First-principles data

| crystal | space group | system | theory | V/N [A^3/atom] | experimental value |
|---|---|---|---|---|---|
| YSH | P-6m2 | - | r2SCAN | 15 | - |
| Ga4Se3S | Cm | - | rVV10 | 25 | - |
| Ca2MgO3 | Immm | under 3 GPa | PET-MAD-S 1.6 (machine-learned potential) | 12 | - |
| Li2PbBr4 | C2/m | - | PET-MAD-S 1.6 (machine-learned potential) | 31 | - |
| tantala | Pmmn | under biaxial strain of -1% in the (001) plane | PBEsol | 14 | unstrained Ta2O5 (Pmmm): volume = 12.73 Å³/atom (diffraction) |
| MgScCu2 | Fm-3m | - | PBEsol | 16 | - |
| LaRhBN | P4/nmm | - | r2SCAN+rVV10 | 14 | - |
| Ba2Sr2AsSbI2 | P2/m | - | MACE-MPA-0 (machine-learned potential) | 42 | - |
| Ag2Ga2S3Te | C2 | -1.5% biaxial strain in the (010) plane | revPBE0 | 24 | - |
| ZrPt2O6 | P-31m | - | PBEsol | 11 | - |
| RuRh3Ga4 | P4/mmm | - | PET-OMAD-S (machine-learned potential) | 13 | - |
| Ta2Se | P4/nmm | under biaxial strain of +3% in the (001) plane | r2SCAN+D3(BJ) | 19 | unstrained Ta2Se (P4/nmm): volume = 18.67 Å³/atom (diffraction) |
| platinum | - | uniaxially strained by +1% along [001] | GFN1-xTB (tight binding) | 17 | unstrained Pt (Fm-3m): volume = 15.08 Å³/atom (diffraction) |
| SrAgLiGe2 | I-4m2 | - | PBEsol | 20 | - |
| SrPdAg4 | P-6m2 | under biaxial strain of -3% in the (10-10) plane | HSE06 | 21 | - |
| Cu2MgGeS2Te2 | Fmm2 | - | SevenNet-l3i5 (machine-learned potential) | 24 | - |
| TaZrWMo | F-43m | - | LDA | 17 | - |
| Ba5Sb2OS | P4/mmm | - | MACE-MPA-0 (machine-learned potential) | 37 | - |
| RbIF | I4/mmm | - | r2SCAN | 31 | - |
| Ag2CdSnSTe3 | Cm | -1% uniaxial strain along [010] | r2SCAN+rVV10 | 31 | - |
| RbLiZnF6 | P312 | uniaxially strained by +0.75% along [0001] | HSE06 | 16 | - |
| zinc-blende aluminum phosphide | F-43m | uniaxially strained by +3.6% along [111] | LDA | 20 | - |
| LaYSc2Ge2O10 | C2 | - | MACE-MPA-0 (machine-learned potential) | 13 | - |
| LaPdInGa2 | F222 | - | r2SCAN+D3(BJ) | 21 | - |